First-principles data

## InAsS4 (space group No. 82)
DFT (r2SCAN) results
volume: 26.4 Å³/atom

## TaGa3 (space group No. 139)
DFT (r2SCAN) results
volume: 15.6 Å³/atom
measured: volume = 16.05 Å³/atom (diffraction)